| Crystal | Symmetry | System | lab value | Theory | Result |
|---|---|---|---|---|---|
| indium (In) | #221 | - | - | LDA+SOC | D(E) averaged from about 0.2 eV below to about 0.2 eV above E_F 0.517 states/eV per atom; mean Fermi velocity ⟨v_F⟩ 13.79 10⁵ m/s |
| calcite-type scandium borate | - | pressurized to 6 GPa | ScBO3 (R-3c) at ambient pressure: volume = 9.93 Å³/atom (diffraction) | RPBE | average volume per atom 10.1 Å^3/atom |
| Cd2HfSnO6 | I4mm | at 6 GPa | - | DFT (LDA) | average volume per atom 12.8 Å^3/atom |
| Hf2Co12P7 | #174 | (0001)-layered antiferromagnetic order | - | DFT-PBEsol | average volume per atom 11.1 Å^3/atom |